PBE gives the Cr-Au-Cu compound Cr3Au4Cu6 (space group P6_3/mmc) a magnetization M of 0.00 Bohr magnetons per atom.
GFN1-xTB (tight binding) gives Mo2SSe3 (space group P-6m2) (-1% biaxial strain in the (0001) plane) (remark: doubtful: it relaxed to a cell whose proportions differ from the given one's by over 8%) a mean atomic volume of 19.3 Å³ per atom.
LDA predicts that the yttrium scandium aluminum nitride YScAlN3 (space group Cm) (+3% axial strain in the [010] direction) (remark: doubtful: the gap is so narrow that the bands may be inverted) has a hole effective mass mh* harmonically averaged over directions of 0.415 m₀.
PBE predicts that the V-Zn compound VZn3 (space group Pm-3m) (-1.5% equibiaxial strain in (001)) has a ρ_calc of 7.455 g/cm^3, a mean nearest-neighbour distance of 2.664 Å, a minimum distance from V to its nearest neighbors of 2.664 Å, a largest V–ligand distance in the first coordination shell of 2.703 Å and an εzz (z normal to the (001) plane) of 1.426 %.
PBEsol gives the lithium barium phosphide LiBaP (space group P-62m) (+1.6% equibiaxial strain in (0001)) a mean atomic volume of 25.3 Å³ per atom.
PET-OMat-S (machine-learned potential) gives SiGe (space group P-6m2) (+1.6% uniaxial strain along [11-20], other dimensions held) an E_strained − E_unstrained of 2.361 meV atom⁻¹ and a uniaxial stress σ (positive in tension) of 2.176 GPa.
PBE predicts that wurtzite AlAs (remark: without LO-TO splitting) has an ω_max(Γ) of 349 cm⁻¹. As measured, AlAs (zinc blende, F-43m) has a highest zone-centre phonon of 363 cm⁻¹ (Raman).
PBE+U gives the silver nickel hafnium oxide AgNiHfO4 (space group Imma) a mean atomic volume of 12.8 Å³ per atom.
LAK gives a nanosheet of BiOI (uniaxial ε = +1% along the shortest lattice translation) an ionisation energy of 6.51 eV.
LDA gives Sn2Si3CGe4 (space group R3m) (remark: doubtful) a density of states within about 0.2 eV of the Fermi energy of 0.161 states/eV per atom.
WC predicts that a nanosheet of FeOCl (remark: not the ground state) has a calculated electronic band gap of 0.00 eV.
AM05 predicts that the Hf-Mn-Ga compound HfMnGa2 (space group Cmmm) (remark: doubtful: it includes the strain energy of another functional's geometry) has a heat of formation of -0.26 eV atom⁻¹.